Simulation summary

Task: estimate the GGA-PBEsol result for β-cristobalite SiO₂ (#122) (under 7.5 GPa pressure).
Answer: computed minimum direct energy gap 6.387 eV
When SiO2 (P42/mnm) at ambient pressure is measured, the optical gap is 8.75 eV (single crystal, 290 K, optical absorption threshold).